DFT results

orthorhombic K<sub>2</sub>Cu<sub>2</sub>(SO<sub>4</sub>)<sub>3</sub> (space group P2<sub>1</sub>2<sub>1</sub>2<sub>1</sub>, #19) / r²SCAN shifted to the HSE06 gap / refractive index along the a axis at 589 nm 1.63 / refractive index along the b axis at 589 nm 1.65 / refractive index along the c axis at 589 nm 1.59
monoclinic BaBi<sub>2</sub>Mo<sub>4</sub>O<sub>16</sub> (space group C2/c, #15) / r²SCAN shifted to the HSE06 gap / refractive index along the b axis at 589 nm 2.27 / refractive index (589 nm, 24° from c) 2.28 / n(589 nm) at 26° from the a axis 2.32
GeO2 (space group C2) / r²SCAN shifted to the HSE06 gap / n(589 nm) at 48° from the a axis 1.58 / refractive index along the b axis at 589 nm 1.58 / refractive index (589 nm, 22° from c) 1.59 [experimental value: GeO2 (P3221): refractive index 1.695 (single crystal, at 589 nm, in the basal plane, polarizing microscope)]
hexagonal PrBr<sub>3</sub> (space group P6<sub>3</sub>/m, #176) / r²SCAN+rVV10 shifted to the HSE06 gap / n<sub>⊥c</sub> (λ = 589 nm) 2.12 / refractive index along the c axis at 589 nm 2.17